Al7CuY2 in P4mm, tetragonal, point defect V(Al)× (site 1 of 5), supercell size: 30 atoms, reference: pure elements by r2SCAN -> formation energy E_f 0.72 eV
NiVZr in Amm2, orthorhombic, point defect Vac(Zr)× (next to 5 Ni, 7 V and 4 Zr), 36 atoms per supercell by r²SCAN+rVV10 -> density of states within about 0.4 eV of the Fermi energy 1.107 states/eV per atom
HgGeSe in P21/m, monoclinic, (010) slab, t_film = 5.9 Å by HISS+SOC -> theoretical bandgap 1.11 eV
Nb8V in I4/mmm, neutral Nb vacancy (8-fold site), 27-atom cell, V-rich by OFR2 (remark: doubtful: it includes the strain energy of another functional's geometry) -> formation energy E_f 2.84 eV
SrMg2Ag9 in C2/m, In substituting for Ag (site 1 of 3), 1 in 27 by HSE06 (remark: doubtful: it includes the strain energy of another functional's geometry) -> energy of substitution -0.19 eV
Ba4Cu4TeSSe4 in P-1 by PBEsol (remark: doubtful: it relaxed to a cell whose proportions differ from the given one's by over 8%) -> electron band mass 0.22 mₑ
Y6SiTe3S2 in C2/m, monoclinic, (100) slab, t_film = 10.0 Å by N12 -> density of states within about 0.2 eV of the Fermi energy 0.684 states/eV per atom
W3Mo2S10 in Cm, sheet, 2 layers by rVV10 (remark: doubtful) -> VBM depth below vacuum 5.48 eV
SnCs2Cl4Br2 in I4/mmm, tetragonal, (100) slab, t_film = 7.5 Å by HSE06 -> theoretical bandgap 3.77 eV
In3Pd2Sc3 in P-62m, hexagonal, (10-10) slab, t_film = 19.2 Å by HSE06 -> theoretical bandgap 0.00 eV
VTi2C in P63/mmc, hexagonal, (11-20) slab, t_film = 4.4 Å by HSEsol -> density of states within about 0.2 eV of the Fermi energy 0.355 states/eV per atom
ordered Ba0.5Sr0.5Se0.75Te0.25 in Pmmm, orthorhombic by MACE-MPA-0 (machine-learned potential) -> Hill-averaged shear modulus G_H 23.47 GPa, Hill-averaged Young's modulus 58.56 GPa, maximum zone-centre phonon frequency ω_max of the modelled cell 137.4 cm⁻¹, excess enthalpy over a mechanical mixture of Pmmm Ba4Se3Te and Pmmm Sr4Se3Te 30.64 meV per atom, Poisson's ratio from the Hill-averaged bulk and shear moduli 0.247, aggregate compressional wave velocity V_P 3.876 km/s
GeSb2Te4 in R3m, sheet, 2 layers by r2SCAN (remark: doubtful) -> conduction band minimum below the vacuum level 5.14 eV
GaCuHf2 in Fm-3m, cubic, (110) slab, t_film = 9.2 Å by mBEEF -> work function 4.27 eV
Pt4Sr3Ge2 in C2/m, monoclinic by r2SCAN -> formation energy from the elements -0.91 eV/atom
Pt4HfS4Se6 in Cm, monoclinic by MACE-MPA-0+D3(BJ) (machine-learned potential) -> formation energy from the elements -0.59 eV/atom
NiZrSi in Imm2, orthorhombic, (100) slab, t_film = 7.8 Å by r2SCAN -> density of states within about 0.2 eV of the Fermi energy 0.733 states/eV per atom
CuPd3Pt2 in P4/mmm, tetragonal, (110) slab, t_film = 7.8 Å by PBEsol -> density of states within about 0.2 eV of the Fermi energy 1.470 states/eV per atom
CaRb2Br4 in C2/m, monoclinic, (100) slab, t_film = 12.2 Å by r2SCAN -> conduction band minimum below the vacuum level 1.25 eV
CaBa2B2S6 in C2/m, monoclinic, point defect Se(S) (site 1 of 2), sublattice concentration 1/18 by PBEsol -> theoretical largest gap near E_F 1.952 eV, theoretical energy gap between occupied and unoccupied states 1.952 eV
PdNi2B in Cmcm, (010) surface, 8.3 Å film by r2SCAN -> average nearest-neighbour interatomic distance 2.079 Å, film thickness t from the outermost nuclear positions 7.053 Å, minimum atomic pair distance r_min 2.007 Å
AuCu3-type YTl3 in Pm-3m, (111) surface, 10.8 Å film by LDA (remark: doubtful: it includes the strain energy of another functional's geometry) -> specific surface energy 0.80 J/m²
NbLaNaKO5 in P4/nmm, tetragonal, (100) slab, t_film = 5.8 Å by MS0 (remark: doubtful: it includes the strain energy of another functional's geometry) -> specific surface energy 0.80 J/m²
MnGa2S2Se2 in P1 by vdW-DF2 -> theoretical largest gap near E_F 0.879 eV, theoretical energy gap between occupied and unoccupied states 0.879 eV
ZnCu2GeS2Te2 in Fmm2, orthorhombic, point defect Zn(Ge)×, supercell size: 32 atoms, reference: pure elements by PET-OMAD-S (machine-learned potential) -> formation energy E_f -0.66 eV
hcp Ca in P63/mmc, hexagonal by MEAM (force field) -> volume 43.5 Å3/atom; vs measured: Ca (Fm-3m): volume = 43.34 Å³/atom (diffraction)
Ag2Pt3 in I4/mmm, tetragonal, (101) slab, t_film = 8.3 Å by r²SCAN+SOC -> density of states within about 0.2 eV of the Fermi energy 0.763 states/eV per atom
AlLa6Te2 in P-62m, hexagonal by HISS -> theoretical bandgap 0.00 eV
GaCo3Mn2 in P-3m1, trigonal, point defect Al(Ga), sublattice concentration 1/6 by PBEsol -> cell parameter a 3.975 Å, cell parameter along the c axis 9.759 Å, average nearest-neighbor distance at the 8-coordinate dopant site 2.442 Å, relative change in mean atomic volume -0.039 %
V3C in Pnma, orthorhombic, (010) slab, t_film = 6.5 Å by HSE06 -> density of states within about 0.2 eV of the Fermi energy 0.453 states/eV per atom
ZrLaAs in P4/nmm, tetragonal by mBEEF -> density of states within about 0.2 eV of the Fermi energy 0.820 states/eV per atom
Mg8C8GeN15 in R3m, rhombohedral, near configuration by HSE06 -> theoretical largest gap near E_F 1.732 eV, theoretical energy gap between occupied and unoccupied states 1.595 eV, total spin moment per cell 2 μB, highest spin moment of any atom 0.548 μB